DFT results

Formula & Space group & measured & Theory & Remark & Result \\
\hline
CuGa3As2Se2 & P-4m2, tetragonal & - & r2SCAN+rVV10 & - & lattice thermal conductivity along a at 300 K by the Boltzmann equation in r2SCAN 13.01 W/(m K); lattice thermal conductivity along b at 300 K by the Boltzmann equation in r2SCAN 13.01 W/(m K); lattice thermal conductivity along c at 300 K by the Boltzmann equation in r2SCAN 8.46 W/(m K); free path beyond which half of the heat is carried at 300 K by the Boltzmann equation in r2SCAN 141.6 nm; mean lattice thermal conductivity with one isotope of each element at 300 K by the Boltzmann equation in r2SCAN 11.66 W/(m K); share of the heat-carrying phonons' scattering that is by four-phonon collisions at 300 K by the Boltzmann equation in r2SCAN 11.7 % \\
SrGaH5 & Pnma, orthorhombic & - & DFT-r2SCAN & - & lattice thermal conductivity along a at 300 K by the Boltzmann equation in r2SCAN 1.51 W/(m K); lattice thermal conductivity along b at 300 K by the Boltzmann equation in r2SCAN 2.58 W/(m K); lattice thermal conductivity along c at 300 K by the Boltzmann equation in r2SCAN 1.44 W/(m K); free path beyond which half of the heat is carried at 300 K by the Boltzmann equation in r2SCAN 8.2 nm; mean lattice thermal conductivity with one isotope of each element at 300 K by the Boltzmann equation in r2SCAN 1.86 W/(m K); share of the heat-carrying phonons' scattering that is by four-phonon collisions at 300 K by the Boltzmann equation in r2SCAN 25.0 % \\
SrCa2P2 & P-3m1, trigonal & - & DFT-r2SCAN & - & lattice thermal conductivity along a at 300 K by the Boltzmann equation in r2SCAN 4.50 W/(m K); lattice thermal conductivity along b at 300 K by the Boltzmann equation in r2SCAN 4.50 W/(m K); lattice thermal conductivity along c at 300 K by the Boltzmann equation in r2SCAN 3.72 W/(m K); free path beyond which half of the heat is carried at 300 K by the Boltzmann equation in r2SCAN 34.9 nm; mean lattice thermal conductivity with one isotope of each element at 300 K by the Boltzmann equation in r2SCAN 4.26 W/(m K); share of the heat-carrying phonons' scattering that is by four-phonon collisions at 300 K by the Boltzmann equation in r2SCAN 7.4 % \\
HgZnTe2 & P-4m2 & - & r2SCAN+rVV10 & - & lattice thermal conductivity along a at 300 K by the Boltzmann equation in r2SCAN 1.68 W/(m K); lattice thermal conductivity along b at 300 K by the Boltzmann equation in r2SCAN 1.68 W/(m K); lattice thermal conductivity along c at 300 K by the Boltzmann equation in r2SCAN 1.05 W/(m K); free path beyond which half of the heat is carried at 300 K by the Boltzmann equation in r2SCAN 12.8 nm; mean lattice thermal conductivity with one isotope of each element at 300 K by the Boltzmann equation in r2SCAN 1.48 W/(m K); share of the heat-carrying phonons' scattering that is by four-phonon collisions at 300 K by the Boltzmann equation in r2SCAN 31.8 % \\
CuInSiTe4 & I-4, tetragonal & - & DFT-r2SCAN & - & lattice thermal conductivity along a at 300 K by the Boltzmann equation in r2SCAN 3.63 W/(m K); lattice thermal conductivity along b at 300 K by the Boltzmann equation in r2SCAN 3.63 W/(m K); lattice thermal conductivity along c at 300 K by the Boltzmann equation in r2SCAN 5.30 W/(m K); free path beyond which half of the heat is carried at 300 K by the Boltzmann equation in r2SCAN 94.8 nm; mean lattice thermal conductivity with one isotope of each element at 300 K by the Boltzmann equation in r2SCAN 4.24 W/(m K); share of the heat-carrying phonons' scattering that is by four-phonon collisions at 300 K by the Boltzmann equation in r2SCAN 11.5 % \\
GaP (gallium monophosphide) & - & thermal conductivity 0.77 W/(cm K) (300 K, n-type), thermal conductivity 100 W/(m K) (300 K) & r2SCAN+rVV10 & - & lattice thermal conductivity along a at 300 K by the Boltzmann equation in r2SCAN 106.58 W/(m K); lattice thermal conductivity along b at 300 K by the Boltzmann equation in r2SCAN 106.58 W/(m K); lattice thermal conductivity along c at 300 K by the Boltzmann equation in r2SCAN 106.58 W/(m K); free path beyond which half of the heat is carried at 300 K by the Boltzmann equation in r2SCAN 721.3 nm; mean lattice thermal conductivity with one isotope of each element at 300 K by the Boltzmann equation in r2SCAN 118.97 W/(m K); share of the heat-carrying phonons' scattering that is by four-phonon collisions at 300 K by the Boltzmann equation in r2SCAN 15.9 % \\
Ba2ZnS3 & Pnma, orthorhombic & - & DFT-r2SCAN & - & lattice thermal conductivity along a at 300 K by the Boltzmann equation in r2SCAN 1.86 W/(m K); lattice thermal conductivity along b at 300 K by the Boltzmann equation in r2SCAN 2.14 W/(m K); lattice thermal conductivity along c at 300 K by the Boltzmann equation in r2SCAN 1.55 W/(m K); free path beyond which half of the heat is carried at 300 K by the Boltzmann equation in r2SCAN 28.7 nm; mean lattice thermal conductivity with one isotope of each element at 300 K by the Boltzmann equation in r2SCAN 1.86 W/(m K); share of the heat-carrying phonons' scattering that is by four-phonon collisions at 300 K by the Boltzmann equation in r2SCAN 4.0 % \\
ilmenite-type lithium metaniobate & R-3, rhombohedral & LiNbO3 (R3c): thermal conductivity 4.5 W/(m K) (single crystal, in the basal plane, 300 K), thermal conductivity 4.4 W/(m K) (single crystal, along c, 300 K) & r2SCAN+rVV10 & - & lattice thermal conductivity along a at 300 K by the Boltzmann equation in r2SCAN 3.97 W/(m K); lattice thermal conductivity along b at 300 K by the Boltzmann equation in r2SCAN 3.97 W/(m K); lattice thermal conductivity along c at 300 K by the Boltzmann equation in r2SCAN 3.24 W/(m K); free path beyond which half of the heat is carried at 300 K by the Boltzmann equation in r2SCAN 14.4 nm; mean lattice thermal conductivity with one isotope of each element at 300 K by the Boltzmann equation in r2SCAN 3.73 W/(m K); share of the heat-carrying phonons' scattering that is by four-phonon collisions at 300 K by the Boltzmann equation in r2SCAN 12.2 % \\
CaAl2Se4 & Cccm, orthorhombic & - & r2SCAN+rVV10 & - & lattice thermal conductivity along a at 300 K by the Boltzmann equation in r2SCAN 3.96 W/(m K); lattice thermal conductivity along b at 300 K by the Boltzmann equation in r2SCAN 1.51 W/(m K); lattice thermal conductivity along c at 300 K by the Boltzmann equation in r2SCAN 1.56 W/(m K); free path beyond which half of the heat is carried at 300 K by the Boltzmann equation in r2SCAN 15.6 nm; mean lattice thermal conductivity with one isotope of each element at 300 K by the Boltzmann equation in r2SCAN 2.37 W/(m K); share of the heat-carrying phonons' scattering that is by four-phonon collisions at 300 K by the Boltzmann equation in r2SCAN 9.9 % \\
AgIn5Se8 & P-42m, tetragonal & - & r2SCAN+rVV10 & - & lattice thermal conductivity along a at 300 K by the Boltzmann equation in r2SCAN 2.34 W/(m K); lattice thermal conductivity along b at 300 K by the Boltzmann equation in r2SCAN 2.34 W/(m K); lattice thermal conductivity along c at 300 K by the Boltzmann equation in r2SCAN 0.90 W/(m K); free path beyond which half of the heat is carried at 300 K by the Boltzmann equation in r2SCAN 21.8 nm; mean lattice thermal conductivity with one isotope of each element at 300 K by the Boltzmann equation in r2SCAN 1.88 W/(m K); share of the heat-carrying phonons' scattering that is by four-phonon collisions at 300 K by the Boltzmann equation in r2SCAN 22.5 % \\
MgIn2Te4 (magnesium indium telluride) & I-4, tetragonal & - & r2SCAN+rVV10 & - & lattice thermal conductivity along a at 300 K by the Boltzmann equation in r2SCAN 2.62 W/(m K); lattice thermal conductivity along b at 300 K by the Boltzmann equation in r2SCAN 2.62 W/(m K); lattice thermal conductivity along c at 300 K by the Boltzmann equation in r2SCAN 3.17 W/(m K); free path beyond which half of the heat is carried at 300 K by the Boltzmann equation in r2SCAN 62.7 nm; mean lattice thermal conductivity with one isotope of each element at 300 K by the Boltzmann equation in r2SCAN 2.84 W/(m K); share of the heat-carrying phonons' scattering that is by four-phonon collisions at 300 K by the Boltzmann equation in r2SCAN 11.1 % \\
brownmillerite Sr2ScGaO5 & - & - & DFT-r2SCAN & - & lattice thermal conductivity along a at 300 K by the Boltzmann equation in r2SCAN 3.05 W/(m K); lattice thermal conductivity along b at 300 K by the Boltzmann equation in r2SCAN 3.13 W/(m K); lattice thermal conductivity along c at 300 K by the Boltzmann equation in r2SCAN 3.14 W/(m K); free path beyond which half of the heat is carried at 300 K by the Boltzmann equation in r2SCAN 30.4 nm; mean lattice thermal conductivity with one isotope of each element at 300 K by the Boltzmann equation in r2SCAN 3.11 W/(m K); share of the heat-carrying phonons' scattering that is by four-phonon collisions at 300 K by the Boltzmann equation in r2SCAN 10.4 % \\
Sr3ZnO4 & R-3c & - & DFT-r2SCAN & - & lattice thermal conductivity along a at 300 K by the Boltzmann equation in r2SCAN 2.85 W/(m K); lattice thermal conductivity along b at 300 K by the Boltzmann equation in r2SCAN 2.85 W/(m K); lattice thermal conductivity along c at 300 K by the Boltzmann equation in r2SCAN 3.05 W/(m K); free path beyond which half of the heat is carried at 300 K by the Boltzmann equation in r2SCAN 13.8 nm; mean lattice thermal conductivity with one isotope of each element at 300 K by the Boltzmann equation in r2SCAN 2.93 W/(m K); share of the heat-carrying phonons' scattering that is by four-phonon collisions at 300 K by the Boltzmann equation in r2SCAN 7.0 % \\
ordered CaZr0.5Ti0.5GeO5 & P-1, triclinic & - & DFT-r2SCAN & - & lattice thermal conductivity along a at 300 K by the Boltzmann equation in r2SCAN 3.10 W/(m K); lattice thermal conductivity along b at 300 K by the Boltzmann equation in r2SCAN 3.63 W/(m K); lattice thermal conductivity along c at 300 K by the Boltzmann equation in r2SCAN 2.98 W/(m K); free path beyond which half of the heat is carried at 300 K by the Boltzmann equation in r2SCAN 12.7 nm; mean lattice thermal conductivity with one isotope of each element at 300 K by the Boltzmann equation in r2SCAN 3.28 W/(m K); share of the heat-carrying phonons' scattering that is by four-phonon collisions at 300 K by the Boltzmann equation in r2SCAN 11.4 % \\
ordered Sc0.5Al0.5N & Pna21, orthorhombic & - & DFT-r2SCAN & - & lattice thermal conductivity along a at 300 K by the Boltzmann equation in r2SCAN 37.15 W/(m K); lattice thermal conductivity along b at 300 K by the Boltzmann equation in r2SCAN 36.27 W/(m K); lattice thermal conductivity along c at 300 K by the Boltzmann equation in r2SCAN 43.20 W/(m K); free path beyond which half of the heat is carried at 300 K by the Boltzmann equation in r2SCAN 96.2 nm; mean lattice thermal conductivity with one isotope of each element at 300 K by the Boltzmann equation in r2SCAN 38.97 W/(m K); share of the heat-carrying phonons' scattering that is by four-phonon collisions at 300 K by the Boltzmann equation in r2SCAN 2.9 % \\
AgCuZnSnTe4 & I-4, tetragonal & - & r2SCAN+rVV10 & without scattering by electrons & lattice thermal conductivity along a at 300 K by the Boltzmann equation in r2SCAN 3.62 W/(m K); lattice thermal conductivity along b at 300 K by the Boltzmann equation in r2SCAN 3.62 W/(m K); lattice thermal conductivity along c at 300 K by the Boltzmann equation in r2SCAN 2.99 W/(m K); mean lattice thermal conductivity with one isotope of each element at 300 K by the Boltzmann equation in r2SCAN 3.44 W/(m K); lattice thermal conductivity in its best direction at 300 K by the Boltzmann equation in r2SCAN 3.62 W/(m K) \\
ilmenite-type zinc metasilicate & R-3, rhombohedral & - & DFT-r2SCAN & - & lattice thermal conductivity along a at 300 K by the Boltzmann equation in r2SCAN 14.60 W/(m K); lattice thermal conductivity along b at 300 K by the Boltzmann equation in r2SCAN 14.60 W/(m K); lattice thermal conductivity along c at 300 K by the Boltzmann equation in r2SCAN 8.47 W/(m K); free path beyond which half of the heat is carried at 300 K by the Boltzmann equation in r2SCAN 47.6 nm; mean lattice thermal conductivity with one isotope of each element at 300 K by the Boltzmann equation in r2SCAN 12.86 W/(m K); share of the heat-carrying phonons' scattering that is by four-phonon collisions at 300 K by the Boltzmann equation in r2SCAN 8.4 % \\
zinc-blende ZnS & F-43m, cubic & thermal conductivity 27 W/(m K) (300 K), thermal conductivity 27 W/(m K) (m-ZnS grade) & DFT-r2SCAN & - & lattice thermal conductivity along a at 300 K by the Boltzmann equation in r2SCAN 36.06 W/(m K); lattice thermal conductivity along b at 300 K by the Boltzmann equation in r2SCAN 36.06 W/(m K); lattice thermal conductivity along c at 300 K by the Boltzmann equation in r2SCAN 36.06 W/(m K); free path beyond which half of the heat is carried at 300 K by the Boltzmann equation in r2SCAN 289.8 nm; mean lattice thermal conductivity with one isotope of each element at 300 K by the Boltzmann equation in r2SCAN 40.66 W/(m K); share of the heat-carrying phonons' scattering that is by four-phonon collisions in r2SCAN at 300 K 18.5 % \\
Zn2SnSiSb4 & I-4 & - & DFT-r2SCAN & - & lattice thermal conductivity along a at 300 K by the Boltzmann equation in r2SCAN 12.90 W/(m K); lattice thermal conductivity along b at 300 K by the Boltzmann equation in r2SCAN 12.90 W/(m K); lattice thermal conductivity along c at 300 K by the Boltzmann equation in r2SCAN 11.29 W/(m K); free path beyond which half of the heat is carried at 300 K by the Boltzmann equation in r2SCAN 219.1 nm; mean lattice thermal conductivity with one isotope of each element at 300 K by the Boltzmann equation in r2SCAN 12.66 W/(m K); share of the heat-carrying phonons' scattering that is by four-phonon collisions at 300 K by the Boltzmann equation in r2SCAN 12.0 % \\
Li2Ni3F8 & C2/m, monoclinic & - & DFT-r2SCAN & without scattering by spins & lattice thermal conductivity along a at 300 K by the Boltzmann equation in r2SCAN 4.96 W/(m K); lattice thermal conductivity along b at 300 K by the Boltzmann equation in r2SCAN 11.89 W/(m K); lattice thermal conductivity along c at 300 K by the Boltzmann equation in r2SCAN 12.59 W/(m K); mean lattice thermal conductivity with one isotope of each element at 300 K by the Boltzmann equation in r2SCAN 9.51 W/(m K); lattice thermal conductivity in its best direction at 300 K by the Boltzmann equation in r2SCAN 12.59 W/(m K) \\
K4HgP2 & R-3m, rhombohedral & - & r2SCAN+rVV10 & - & lattice thermal conductivity along a at 300 K by the Boltzmann equation in r2SCAN 1.48 W/(m K); lattice thermal conductivity along b at 300 K by the Boltzmann equation in r2SCAN 1.48 W/(m K); lattice thermal conductivity along c at 300 K by the Boltzmann equation in r2SCAN 1.45 W/(m K); free path beyond which half of the heat is carried at 300 K by the Boltzmann equation in r2SCAN 30.3 nm; mean lattice thermal conductivity with one isotope of each element at 300 K by the Boltzmann equation in r2SCAN 1.47 W/(m K); share of the heat-carrying phonons' scattering that is by four-phonon collisions at 300 K by the Boltzmann equation in r2SCAN 9.9 % \\
RbNdTe4 & P4/nbm, tetragonal & - & DFT-r2SCAN & - & lattice thermal conductivity along a at 300 K by the Boltzmann equation in r2SCAN 1.41 W/(m K); lattice thermal conductivity along b at 300 K by the Boltzmann equation in r2SCAN 1.41 W/(m K); lattice thermal conductivity along c at 300 K by the Boltzmann equation in r2SCAN 0.48 W/(m K); free path beyond which half of the heat is carried at 300 K by the Boltzmann equation in r2SCAN 18.1 nm; mean lattice thermal conductivity with one isotope of each element at 300 K by the Boltzmann equation in r2SCAN 1.11 W/(m K); share of the heat-carrying phonons' scattering that is by four-phonon collisions at 300 K by the Boltzmann equation in r2SCAN 7.7 % \\
In2GeS & I-42d & - & DFT-r2SCAN & - & lattice thermal conductivity along a at 300 K by the Boltzmann equation in r2SCAN 8.15 W/(m K); lattice thermal conductivity along b at 300 K by the Boltzmann equation in r2SCAN 8.15 W/(m K); lattice thermal conductivity along c at 300 K by the Boltzmann equation in r2SCAN 7.85 W/(m K); free path beyond which half of the heat is carried at 300 K by the Boltzmann equation in r2SCAN 120.6 nm; mean lattice thermal conductivity with one isotope of each element at 300 K by the Boltzmann equation in r2SCAN 8.15 W/(m K); share of the heat-carrying phonons' scattering that is by four-phonon collisions at 300 K by the Boltzmann equation in r2SCAN 19.7 % \\
Hg4BeIn2Te8 & I-4m2 & - & r2SCAN+rVV10 & - & lattice thermal conductivity along a at 300 K by the Boltzmann equation in r2SCAN 0.64 W/(m K); lattice thermal conductivity along b at 300 K by the Boltzmann equation in r2SCAN 0.64 W/(m K); lattice thermal conductivity along c at 300 K by the Boltzmann equation in r2SCAN 0.60 W/(m K); free path beyond which half of the heat is carried at 300 K by the Boltzmann equation in r2SCAN 6.5 nm; mean lattice thermal conductivity with one isotope of each element at 300 K by the Boltzmann equation in r2SCAN 0.63 W/(m K); share of the heat-carrying phonons' scattering that is by four-phonon collisions at 300 K by the Boltzmann equation in r2SCAN 30.4 % \\